hexagonal YN in P63/mmc by DFT-HSE06 => calculated direct band gap 1.963 eV [measured: YN (Fm-3m): smallest direct gap = 1.45 eV (powder, optical absorption edge)]
cubic Hf4Ge3C in Pm-3m by PET-OMAD-S (machine-learned potential) => B_0 139 GPa
trigonal ordered Pb2CdSe2.5Te0.5 in P-3m1, +0.75% isotropic strain within the (0001) plane by DFT-HSE06 => calculated band-gap energy 0.8 eV
orthorhombic AcBr2I in Cmcm by PBE0-1/3 => calculated direct band gap 5.291 eV
orthorhombic LaYOs2Ge2Si4 in Amm2 by DFT-HSE06 => calculated band-gap energy 0.0 eV
orthorhombic AgCu in Pmma by vdW-DF3-opt1 => average volume per atom 14 Å^3/atom
tetragonal LiVN2 in I-42d by DFT-PBEsol => effective mass of electrons 0.61 m0
stannite Cu2CdSnS4 in I-42m by PBEsol+D3(BJ) => calculated band-gap energy 0.0 eV [measured: band gap = 1.39 eV (tetragonal)]
trigonal MgP2O6 in P-31m, fixed MgAs2O6 cell by SevenNet-0 (machine-learned potential) => wavenumber of the lowest-lying optical phonon at the Brillouin zone centre (negative if imaginary) 162.5 cm⁻¹
smithsonite (ZnCO3) in R-3c, at 6 GPa by DFT-r2SCAN (remark: without LO-TO splitting) => ω_max(Γ) 1444 cm⁻¹ [measured: ZnCO3 (R-3c) at ambient pressure: highest zone-centre phonon = 1408 cm⁻¹ (powder, Raman)]
tetragonal Na2HgSnS4 in I-4 by SevenNet-0 (machine-learned potential) => average volume per atom 28 Å^3/atom
tetragonal AgZnBiO4 in I-4 by DFT-r2SCAN => formation energy from the elements -0.8 eV per atom